Computed values

WMoAgAl9 [P312]
functional: PBEsol
remark: without LO-TO splitting
top optical phonon: 378 cm⁻¹

Al4N2PAs [P3m1]
functional: r²SCAN
remark: without LO-TO splitting
top optical phonon: 734 cm⁻¹

ScMg3AlO6 [R3m]
functional: r²SCAN
remark: without LO-TO splitting
top optical phonon: 760 cm⁻¹

InAl3Sb4 [P3m1]
functional: r²SCAN
remark: without LO-TO splitting
top optical phonon: 325 cm⁻¹

MgLaCu2 [Fm-3m], +3.6% biaxial strain parallel to (111)
functional: optB88-vdW
remark: doubtful: the result may have an error that comes from the set-up or the analysis; without LO-TO splitting
top optical phonon: 260 cm⁻¹

Nb2O5 (niobium(V) oxide) [C2/m], +3% uniaxial deformation along [001]
functional: r2SCAN+D3(BJ)
remark: without LO-TO splitting
top optical phonon: 974 cm⁻¹
measured: unstrained Nb2O5 (N, C2/m): highest zone-centre phonon = 995 cm⁻¹ (298 K)

K2MoO2S2 (potassium dithiomolybdate) [C2/c]
functional: r²SCAN
remark: without LO-TO splitting
top optical phonon: 881 cm⁻¹

SnPAsO6 [P312], lattice parameters set to SnVAsO6 values
functional: PBEsol
remark: without LO-TO splitting
top optical phonon: 798 cm⁻¹

TiAgAu [I4mm]
functional: MACE-MPA-0 (machine-learned potential)
remark: without LO-TO splitting
top optical phonon: 213 cm⁻¹

Ga2CO [R-3m]
functional: MACE-MPA-0 (machine-learned potential)
remark: without LO-TO splitting
top optical phonon: 518 cm⁻¹

GeSi4C5 [Imm2]
functional: PET-OMat-S (machine-learned potential)
remark: without LO-TO splitting
top optical phonon: 858 cm⁻¹

ZrPd2Zn [P63/mmc]
functional: PET-OMAD-S (machine-learned potential)
remark: without LO-TO splitting
top optical phonon: 220 cm⁻¹

NiPtAg2O4 [P2/m], -3% uniaxial deformation along [010]
functional: PET-OMat-S (machine-learned potential)
remark: without LO-TO splitting
top optical phonon: 613 cm⁻¹

BaSrMo2O8 [Pm], -0.8% biaxial strain in the (100) plane
functional: HSE06
remark: without LO-TO splitting
top optical phonon: 958 cm⁻¹
measured: unstrained BaSrMo2O8 (alloy, I41/a): highest zone-centre phonon = 892 cm⁻¹ (FT-Raman)

HfNb2V3N6 [P312]
functional: MACE-MPA-0 (machine-learned potential)
remark: without LO-TO splitting
top optical phonon: 548 cm⁻¹

Sr2NbO4 [I4/mmm], +2% uniaxial deformation along [110]
functional: vdW-DF-cx
remark: without LO-TO splitting
top optical phonon: 633 cm⁻¹